- Cu2ZnGeTeS3 in Cm: r2SCAN meta-GGA density 4.96 g/cm³, energy above competing phases 52 meV/atom, cohesive energy 3.46 eV/atom
- triclinic Hg3Cd8OsSe12 in #1: r2SCAN+rVV10 net moment 0.00 μB/atom
- orthorhombic Sr2CuSn3 in #69: r2SCAN meta-GGA bulk modulus 45 GPa
- orthorhombic Ni3Si2 in #63: r2SCAN, from the Fermi surface mean plasma frequency 2.23 eV
- rhombohedral Ba6Ni5O15 in #155: r2SCAN meta-GGA bulk modulus 109 GPa
- cubic ordered Hf0.5Zr0.5W2 in #216, (311) slab: r2SCAN meta-GGA (remark: on the second side of (311), next to W) barrier to splitting adsorbed H2 in r2SCAN 0.00 eV, transition-state energy for splitting H2 in r2SCAN -0.63 eV
- tetragonal PbO in #129: r2SCAN meta-GGA shear modulus 12 GPa, Young's modulus 30 GPa
- hexagonal Zr6FeSn2 in #189: GGA-PBEsol calculated band gap 0.00 eV
- moganite-type AlPO4, point defect Cl_{i}: r2SCAN, against HSE06's band edges defect's donor level, below the conduction-band bottom 5.26 eV, defect's acceptor level, above the valence-band top 2.59 eV, defect's deepest level, from the nearer band edge 2.59 eV
- 3C-SiC: r2SCAN meta-GGA static permittivity 9.8; vs expt.: static permittivity = 9.72
- tetragonal Ba24Mn7SiO40 in #119: HSE06 hybrid DFT volume 17.2 Å³/atom
- Gd3Ga5O12 in Ia-3d: an estimate of Ce³⁺'s light (r2SCAN+U ΔSCF and a learned potential's force constants) estimated Stokes shift of Ce³⁺ 0.37 eV, estimated width of each of Ce³⁺'s two emission bands at 300 K 264 meV